{"formula": "D022-ordered CrNi₃", "xc": "PBEsol", "remark": "not the ground state", "lattice constant a [Å]": 3.456, "lattice constant c [Å]": 7.050, "density [g/cm³]": 8.995, "mean distance to the nearest neighbour [Å]": 2.444, "shortest distance between two atoms [Å]": 2.444}
{"formula": "15R-SiC", "sg": "R3m, rhombohedral", "case": "silicon-site boron (B_Si) (site 3 of 5), substituted fraction x = 1/20", "xc": "PBE", "lattice constant a [Å]": 3.077, "lattice constant c [Å]": 37.80, "mean distance from the doped site to its 4 nearest neighbours [Å]": 1.769, "change in volume per atom [%]": -1.627}
{"formula": "InGaAl₂N₄", "sg": "I4̄, tetragonal", "case": "(100) face, t_film = 4.6 Å", "xc": "SevenNet-l3i5 (machine-learned potential)", "surface energy [J/m²]": 1.95}
{"formula": "TaWN₂", "sg": "P6̄m2, hexagonal", "case": "(112̄0) face, t_film = 7.3 Å", "xc": "PBE", "density of states within about 0.2 eV of the Fermi level [states/eV per atom]": 0.461}
{"formula": "Si₃CO₈", "sg": "C2, monoclinic", "case": "silicon-site aluminum (Al_Si) (site 2 of 2), substituted fraction x = 1/12", "xc": "PBE+D3(BJ)", "net spin moment of the cell [μB]": 0.962, "largest spin moment on one atom [μB]": 0.231}
{"formula": "AlGa3AsP3", "sg": "R3m", "case": "neutral Ga-on-P antisite, 32-atom cell", "xc": "PBE", "remark": "doubtful: the moment doesn't fit the electron count, so bands are partly filled on this k-mesh", "net spin moment of the cell [μB]": 0.858, "largest spin moment on one atom [μB]": 0.108}
{"formula": "InFe₃O₆", "sg": "R3, rhombohedral", "xc": "PBEsol", "lattice constant a [Å]": 5.053, "lattice constant c [Å]": 13.08}
{"formula": "Al₃As₂P", "sg": "Imm2, orthorhombic", "xc": "PBE", "volume [Å³ per atom]": 22.6}
{"formula": "PtSn₄", "sg": "Ccce, orthorhombic", "case": "(001) face, t_film = 6.4 Å", "xc": "LDA", "work function [eV]": 4.37, "measured": "PtSn4 (orthorhombic PtSn4, Ccce): work function 4.7 eV (film, (010) face, photoemission secondary electron cut-off)"}
{"formula": "WReSe₄", "sg": "Cm, monoclinic", "xc": "r2SCAN", "remark": "doubtful: it includes the strain energy of another functional's geometry", "formation energy [eV per atom]": -0.36}
{"formula": "2H-SnS2", "sg": "P-3m1", "case": "sheet, 3 layers", "xc": "HSE06", "ionization potential [eV]": 7.24, "measured": "SnS2 (P-3m1): ionisation energy 6.54 eV"}
{"formula": "Sr₂OS", "sg": "R3̄m, rhombohedral", "xc": "PBE0@PBE", "theoretical smallest direct gap [eV]": 4.731}